Calculated properties

DFT-LDA gives the (0001) surface of ScIr2Ga4 (R-3m) (13.8 Å film) an average DOS within approximately ±0.2 eV of the Fermi level of 0.535 states/eV per atom.
Measurements on MnPt5P (P4/mmm) find an ordered moment of 3.051 μB (for Mn, 9 K, powder neutron diffraction). DFT (PBEsol) predicts that MnPt5P (P4/mmm) has an average DOS within approximately ±0.4 eV of the Fermi level of 0.447 states/eV per atom, an electron spin polarization in an energy window around EF of 35.61 % and a largest on-site spin moment of 3.941 μB.
r2SCAN-L gives a tellurium substitutional on sulfur (Te_S) (next to 3 Hf) in HfTaS2Se2 (P3m1) (site fraction 1/8) an average DOS within approximately ±0.4 eV of the Fermi level of 0.357 states/eV per atom.
hybrid DFT (HSE06) predicts that a (101)-oriented slab of Fe3Pt2Pd (approximately 10 Å in thickness, {301}-oriented in the parent tetragonal frame, silver in place of the outermost platinum) has a calculated energy gap of 0.00 eV.
hybrid DFT (HSE06) gives La3Ni2Ge2 (Immm) (remark: doubtful: it includes the strain energy of another functional's geometry) a formation energy of -0.70 eV per atom.
When ZrW2O8 (P213) is measured, the band gap is 4.0 eV (powder). hybrid DFT (HSE06) predicts that ZrW2O8 (zirconium tungstate) (C2/c) has a calculated energy gap of 4.50 eV.
hybrid DFT (HSE06) predicts that the neutral scandium vacancy (V_Sc) in ScSnO2 (R-3m) (periodic cell with 28 atoms) has an average DOS within approximately ±0.4 eV of the Fermi level of 0.131 states/eV per atom.
r2SCAN+D3(BJ) gives AlTaSe4 (P2/m) a volume per atom of 23.2 Å^3/atom.
PBEsol+DMFT predicts that Mo12Co3Ir (Fm-3) has a largest local d moment surviving at long times in the paramagnet of 0.622 μB, a max. instantaneous d moment of 1.768 μB and a ratio of the quasiparticle effective mass to the band mass of 1.422.
DFT (PBEsol) predicts that the BaSrPtZn(11-20) surface (R3m) (8.9 Å thick) has an average DOS within approximately ±0.2 eV of the Fermi level of 0.545 states/eV per atom.
DFT (PBEsol) predicts that V5Pt4Ni (P4/mmm) has a bulk modulus of 261 GPa.
DFT (PBEsol) predicts that the neutral magnesium vacancy (V_Mg) (9-fold site) in BaMg5Ga2 (Immm) (periodic cell with 32 atoms) has an average DOS within approximately ±0.4 eV of the Fermi level of 0.456 states/eV per atom.
mBEEF gives the (11-20) face of KCrS2 (potassium chromium disulfide) (P-3m1) (7.2 Å thick) (remark: doubtful: it includes the strain energy of another functional's geometry) a specific surface energy of 0.54 J m-2.
DFT (PBEsol) predicts that TiTa2Mo6 (P-31m) has a volume per atom of 15.8 Å^3/atom.
optB88-vdW gives an iodine substitutional on selenium (I_Se) (site 6 of 7) in Hf3Zr2Se7Te3 (P3m1) (site fraction 1/21) an average DOS within approximately ±0.4 eV of the Fermi level of 0.267 states/eV per atom.
mBEEF predicts that the (001) surface of NbRhAs2 (Pnma) (12.7 Å film) has an average DOS within approximately ±0.2 eV of the Fermi level of 0.577 states/eV per atom.
B1WC gives SnGe6Si (Cm) (remark: doubtful) a calculated maximum gap around the Fermi energy of 0.211 eV and a calculated occupied-unoccupied gap of 0.211 eV.
HISS gives a nickel substitutional on manganese (Ni_Mn) in orthorhombic MnAl6 (site fraction 1/4) an average DOS within approximately ±0.4 eV of the Fermi level of 0.218 states/eV per atom.
r2SCAN-L gives Sc10Ga3As3 (P-62m) (remark: doubtful: the average over energy may be far from the value at the Fermi level itself, and can even change the other way) an average DOS within approximately ±0.4 eV of the Fermi level of 0.693 states/eV per atom.
MS-B86bl gives a neutral zirconium-on-platinum antisite defect (Zr_Pt) (next to 8 Mg and 4 Pt) in Mg2ZrPt3 (P4/mmm) (periodic cell with 24 atoms) an average DOS within approximately ±0.4 eV of the Fermi level of 0.581 states/eV per atom.
MACE-MPA-0 (machine-learned potential) predicts that a palladium substitutional on nickel (Pd_Ni) in TbNiBC (P4/nmm) (site fraction 1/8) has a substitution energy E_sub of 0.06 eV.
PBEsol+SOC predicts that Au substituting for Nb in GdNbO4 (C2/c) (1 in 4) (remark: doubtful) has a total magnetic moment per cell of 27.81 μB, a largest on-site spin moment of 6.737 μB and a magnitude of the largest atomic orbital magnetic moment of 0.019 μB.
SevenNet-l3i5 (machine-learned potential) gives KNa3Ag2SbBi (Pm) a volume per atom of 29.8 Å^3/atom.
DFT (r2SCAN) gives the Ru2RhPt(110) surface (P4mm) (7.6 Å thick) a specific surface energy of 2.76 J m-2.
optPBE-vdW predicts that neutral carbon at an interstitial site (C_i) in filled skutterudite NdFe4P12 (periodic cell with 34 atoms) (remark: doubtful) has an average DOS within approximately ±0.4 eV of the Fermi level of 0.222 states/eV per atom, a total magnetic moment per cell of 0.001 μB and a largest on-site spin moment of 2.929 μB.
As measured, ZnIn2S4 (R3m) has a volume of 22.65 Å³/atom (diffraction). MACE-MPA-0+D3(BJ) (machine-learned potential) gives ZnIn2S4 (Cm) a volume per atom of 22.7 Å^3/atom.
DFT (r2SCAN) gives SrMnTeO6 (P312) a unit-cell edge length a of 5.078 angstrom and a lattice parameter c of 5.420 angstrom.
WC gives AlB2-type titanium diboride (P6/mmm) an average DOS within approximately ±0.4 eV of the Fermi level of 0.140 states/eV per atom.
DFT (r2SCAN) predicts that the UVC2(100) surface (Pnma) (11.0 Å thick) has a net spin moment of 0.35 μ_B/atom.
HISS predicts that Cr3PdN (Pm-3m) (remark: not the ground state; doubtful) has an average DOS within approximately ±0.4 eV of the Fermi level of 0.323 states/eV per atom.
SevenNet-l3i5 (machine-learned potential) gives VNi (Pmma) a volume per atom of 11.7 Å^3/atom.
DFT-LDA predicts that Mn2ZnGa (Fm-3m) has a net spin moment of 1.30 μ_B/atom.